Computed values

trigonal Ni<sub>2</sub>P<sub>2</sub>O<sub>7</sub> (space group P-31m, No. 162), gap: HSE06, wavelength: 589, thickness: 500
functional: r²SCAN+U with independent particles and HSE06's gap
ion-clamped dielectric constant within the independent-particle approximation (IPA): 2.81

orthorhombic CsAuO<sub>2</sub> (space group Pnma, No. 62)
functional: PBE
total magnetic moment per atom: 0.0 Bohr magnetons per atom

NaCl
functional: PBE
bulk elastic modulus: 24 GPa
measured: bulk modulus 24 GPa (NaCl structure, 298 K, adiabatic)

monoclinic LiAgF<sub>4</sub> (space group P2<sub>1</sub>/c, No. 14)
functional: HSE06
theoretical E<sub>gap</sub>: 3.2 eV

orthorhombic EuMgAg (space group Pnma, No. 62)
functional: PBE
volume per atom: 26 Å³/atom

monoclinic ordered Cs<sub>0.4</sub>Li<sub>0.6</sub>I (space group C2/m, No. 12)
functional: r²SCAN+rVV10
volume per atom: 38 Å³/atom

monoclinic CuAuI<sub>2</sub> (space group C2/m, No. 12)
functional: r²SCAN+rVV10
theoretical E<sub>g</sub>^dir: 2.32 eV

hexagonal BaIn<sub>2</sub>As<sub>2</sub> (space group P6<sub>3</sub>/mmc, No. 194)
functional: r²SCAN
volume per atom: 30 Å³/atom

trigonal Hg<sub>3</sub>CrSe<sub>2</sub>F<sub>6</sub> (space group P-3m1, No. 164)
functional: r²SCAN+U+rVV10
E<sub>form</sub>: -1.6 eV per atom

Ruddlesden-Popper Sr<sub>3</sub>Fe<sub>2</sub>O<sub>7</sub>
functional: r²SCAN
elastic shear modulus: 81 GPa
Young's modulus: 203 GPa

tetragonal NaBaO (space group P4/nmm, No. 129)
functional: r²SCAN
E<sub>form</sub>: -1.8 eV per atom

monoclinic BaCaCoN<sub>2</sub> (space group C2/m, No. 12)
functional: r²SCAN
volume per atom: 19 Å³/atom

hexagonal Co<sub>5</sub>Pd (space group P-62m, No. 189)
functional: r²SCAN
volume per atom: 11 Å³/atom

monoclinic Li<sub>2</sub>Fe<sub>2</sub>OSe<sub>3</sub> (space group Pc, No. 7)
functional: r²SCAN
volume per atom: 20 Å³/atom

orthorhombic BaCuScTe<sub>3</sub> (space group Cmcm, No. 63)
functional: HSE06
theoretical E<sub>g</sub>^dir: 1.28 eV
theoretical density: 5.90 g/cm3
formation energy with respect to competing phases: -26 meV/atom

ThMn12-type TiBe<sub>12</sub>
functional: PBE
volume per atom: 9 Å³/atom

Li3Ni2Mn3O8 (space group R-3m)
functional: r²SCAN+rVV10
theoretical density: 5.01 g/cm3
formation energy with respect to competing phases: 78 meV/atom
atomization energy per atom: 4.90 eV per atom

monoclinic La<sub>2</sub>GaMoO<sub>6</sub> (space group P2<sub>1</sub>/c, No. 14)
functional: r²SCAN
maximum on-site magnetic moment: 1.43 μ_B
magnetization: 0.00 T
E(lowest non-FM order) − E(FM): -176 meV per magnetic atom

LiH2PO4 (space group Pc)
functional: r²SCAN+D4
volume per atom: 9 Å³/atom
measured: LiH2PO4 (Pna21): volume 10.29 Å³/atom (diffraction)

NaCo2Al3O9 (space group P-3)
functional: r²SCAN
E<sub>form</sub>: -2.3 eV per atom

BeP2O6 (space group C2)
functional: PBE0
total magnetic moment per atom: 0.0 Bohr magnetons per atom

orthorhombic LiEuBrCl<sub>2</sub> (space group Pnma, No. 62)
functional: r²SCAN
volume per atom: 24 Å³/atom

rhombohedral Ca<sub>2</sub>PbCl<sub>6</sub> (space group R-3m, No. 166)
functional: r²SCAN+rVV10
volume per atom: 29 Å³/atom

Li3AgI4 (space group Pmn21)
functional: r²SCAN+rVV10
E<sub>form</sub>: -1.1 eV per atom